{"formula": "Pb3Bi2S6", "sg": "Cmcm", "xc": "B3LYP", "remark": "it relaxed far from the starting structure", "theoretical Eg (direct) [eV]": 1.73}
{"formula": "ZrW2O8", "sg": "P213", "lab value": "a = 9.149 Å (298 K, powder X-ray diffraction)", "xc": "BEEF-vdW", "lattice constant a [Å]": 9.308}
{"formula": "cubic magnesium plumbide", "sg": "Fm-3m", "lab value": "C44 = 30.9 GPa", "xc": "r2SCAN+D4", "elastic modulus C33 [GPa]": 81.6, "elastic modulus C44 [GPa]": 37.3, "elastic modulus C66 [GPa]": 37.3}
{"formula": "Heusler Ru2TiSn", "sg": "Fm-3m", "xc": "PBE+D3", "heat of formation [eV/atom]": -0.61}
{"formula": "pyrite-type MnTe2", "sg": "Pa-3", "lab value": "a = 6.95 Å (C2 (pyrite type), diffraction)", "xc": "DFT-PBE", "lattice constant a [Å]": 6.614}
{"formula": "tetragonal EuIrGe3", "sg": "I4mm", "xc": "PBE+D3", "heat of formation [eV/atom]": -0.65}
{"formula": "C15 HfZn2", "sg": "Fd-3m", "xc": "rVV10", "heat of formation [eV/atom]": -0.20}
{"formula": "hexagonal Co2Al5", "sg": "P6_3/mmc", "lab value": "a = 7.671, c = 7.608 Å (Co2Al5 type)", "xc": "rev-vdW-DF2", "lattice constant a [Å]": 7.649, "c [Å]": 7.557}
{"formula": "RTP (rubidium titanyl phosphate)", "xc": "RPBE", "B0 [GPa]": 67}
{"formula": "rhombohedral Co3Sn2S2", "sg": "R-3m", "xc": "revPBE+D3", "longitudinal sound velocity [km s⁻¹]": 5.38, "transverse sound velocity vt [km s⁻¹]": 3.10, "Debye temperature TD [K]": 415}
{"formula": "Li2WO3(TeO3)", "sg": "P21/c", "case": "on the r2SCAN structure", "xc": "r2SCAN with independent particles and HSE06's gap, where absorption reaches 1 per μm", "theoretical Eg,opt [eV]": 4.98}
{"formula": "LaRu4P12", "sg": "Im-3", "xc": "MS2", "net magnetic moment μ [μ_B/atom]": 0.00}
{"formula": "monoclinic Zn2MoO4(TeO3)", "sg": "P2_1", "case": "r2SCAN-optimized structure", "xc": "mTASK", "theoretical Eg (direct) [eV]": 4.33}
{"formula": "cubic Nb3Au", "sg": "Pm-3n", "lab value": "Debye temperature = 280 K (A15, calorimetric)", "xc": "LAK", "longitudinal sound velocity [km s⁻¹]": 5.03, "transverse sound velocity vt [km s⁻¹]": 2.58, "Debye temperature TD [K]": 320}
{"formula": "orthorhombic CsErZnTe3", "sg": "Cmcm", "lab value": "volume = 35.01 Å³/atom (153 K, diffraction)", "xc": "BLYP", "volume [Å^3/atom]": 40.4}
{"formula": "orthorhombic GdScS3", "sg": "Pnma", "xc": "rVV10", "remark": "in its own antiferromagnetic order", "net magnetic moment μ [μ_B/atom]": 0.00}
{"formula": "CdI2-type titanium dichloride", "xc": "DFT-PBE", "remark": "in its own antiferromagnetic order", "net magnetic moment μ [μ_B/atom]": 0.00}
{"formula": "CeRh3", "sg": "Pm-3m", "lab value": "volume = 16.28 Å³/atom (diffraction)", "xc": "MS2", "volume [Å^3/atom]": 16.0}
{"formula": "C15 GdFe2", "xc": "DFT-PBEsol", "local spin moment on Gd [μB]": 7.20, "local spin moment on Fe [μB]": 1.77}
{"formula": "rhombohedral LN", "sg": "R3c", "lab value": "bulk modulus = 117.38 GPa (trigonal, single crystal, 298 K, Hill average of single-crystal constants, adiabatic, ultrasonic pulse)", "xc": "rev-vdW-DF2", "B0 [GPa]": 114}
{"formula": "triclinic iron pyroborate", "sg": "P-1", "xc": "MS2", "heat of formation [eV/atom]": -1.81}
{"formula": "orthorhombic caesium sulfate", "sg": "Pnma", "lab value": "a = 8.239, b = 6.256, c = 10.937 Å (diffraction, on the paper's own axes)", "xc": "DFT-r2SCAN", "lattice constant a [Å]": 8.279, "lattice parameter b [Å]": 6.259, "c [Å]": 10.961}
{"formula": "hcp Gd", "sg": "P63/mmc", "lab value": "C33 = 71.2 GPa (hexagonal, single crystal, 298 K), C44 = 20.77 GPa (single crystal, 300 K)", "xc": "HSE06+D3", "elastic modulus C33 [GPa]": 85.3, "elastic modulus C44 [GPa]": 28.3, "elastic modulus C66 [GPa]": 30.4}
{"formula": "post-perovskite calcium iridate", "lab value": "bulk modulus = 180.2 GPa (powder, in situ x-ray diffraction under pressure)", "xc": "revPBE", "B0 [GPa]": 148}
{"formula": "γ-cuprous bromide", "sg": "F-43m", "lab value": "zone-centre LO phonon = 169 cm⁻¹ (zinc blende, 190 K, Raman)", "xc": "r2SCANh", "highest phonon frequency as q → 0 including the nonanalytic term [cm-1]": 161, "LO phonon frequency at Γ [cm-1]": 161}
{"formula": "orthorhombic europium trifluoride", "xc": "revPBE", "remark": "it relaxed far from the starting structure", "theoretical VBM–CBM gap [eV]": 0.00}
{"formula": "L12-ordered Mn3Ir", "xc": "revPBE+D3", "net magnetic moment μ [μ_B/atom]": 0.34}
{"formula": "alpha-cadmium arsenide", "sg": "I4_1/acd", "lab value": "formation enthalpy = -41.84 kJ/mol, or -0.086729 eV/atom (298.15 K)", "xc": "PET-OMATPES (a learned potential that was trained on r2SCAN), at its own relaxed structure and not DFT's", "heat of formation [eV/atom]": -0.18}
{"formula": "inverse spinel magnesium ferrite", "sg": "Imma", "xc": "r2SCAN+U", "remark": "in the model cell's axes, which needn't be the real crystal's", "elastic modulus C11 [GPa]": 309, "elastic modulus C12 [GPa]": 105, "elastic modulus C13 [GPa]": 138, "elastic modulus C33 [GPa]": 269, "elastic modulus C44 [GPa]": 99.6, "elastic modulus C66 [GPa]": 62.7}
{"formula": "cubic boron arsenide", "sg": "F-43m", "lab value": "zone-centre LO phonon = 714 cm⁻¹ (zinc blende, Raman scattering)", "xc": "DFT-r2SCAN", "highest phonon frequency as q → 0 including the nonanalytic term [cm-1]": 699, "LO phonon frequency at Γ [cm-1]": 699}
{"formula": "gadolinium orthoferrite perovskite", "xc": "DFT-PBE", "elastic modulus C33 [GPa]": 257, "elastic modulus C44 [GPa]": 75.0, "elastic modulus C66 [GPa]": 98.6}
{"formula": "monoclinic CuMnO2", "sg": "C2/m", "xc": "SCAN", "heat of formation [eV/atom]": -1.52}